| crystal | symmetry | case | functional | result | observed |
|---|---|---|---|---|---|
| cristobalite-type BPO4 | I-4, #82 | - | HSE06 hybrid DFT | static dielectric constant 5 | - |
| cubic CdF2 | - | - | r2SCAN meta-GGA | shear modulus (isotropic average) 34.7 GPa; isotropic Young's modulus 94.6 GPa; second-order elastic constant C11 192 GPa; second-order elastic constant C12 74.6 GPa; second-order elastic constant C13 74.6 GPa; second-order elastic constant C33 192 GPa | shear modulus 33 GPa, C11 182.7 GPa (fluorite, single crystal, 300 K, ultrasonic), C12 66.2 GPa (fluorite, single crystal, 295 K) |
| CoF2 | P42/mnm | - | vdW-DF2 | calculated electronic band gap 0.8 eV | - |
| ZrAu2 | I4/mmm | - | revPBE | atomic volume 19 Å³ per atom | - |
| cubic BaF2 | Fm-3m | - | DFT (PBE) | static dielectric constant 9 | static permittivity 7.33 (cubic, at 2 MHz) |
| spherocobaltite (CoCO3) | - | - | BLYP | bulk modulus K 107 GPa | bulk modulus 125 GPa (calcite structure, powder, 300 K, high-pressure energy-dispersive XRD) |
| Ba5(BO3)3F | Pnma, #62 | - | rVV10 | ΔEf -3.1 eV atom⁻¹ | - |
| lakargiite (CaZrO3) | - | - | PET-OMat, Reuss's bound at 300 K, on a structure that the potential relaxed and DFT didn't | bulk modulus K 142 GPa | bulk modulus 154 GPa (high-pressure diffraction) |
| CaZn2P2 | P-3m1, #164 | at the r2SCAN geometry | PBE0 | calculated minimum vertical gap between the valence and conduction bands 2.57 eV | - |
| KAg2PS4 | I-42m, #121 | at the r2SCAN geometry | r2SCAN0 | calculated electronic band gap 3.2 eV | band gap 2.92 eV (powder, optical absorption edge) |
| KSi2P3 | C2/c, #15 | - | r2SCAN-L | lattice parameter along the a axis 10.157 angstrom; b-axis lattice constant 10.156 angstrom; c 21.037 angstrom; ∠(a, c) 96.95 deg | - |
| ilmenite MgTiO3 | - | - | HSEsol | shear modulus (isotropic average) 99.3 GPa; isotropic Young's modulus 254 GPa; orientation-averaged Poisson's ratio 0.277; second-order elastic constant C11 365 GPa; second-order elastic constant C12 157 GPa; second-order elastic constant C13 97.0 GPa | - |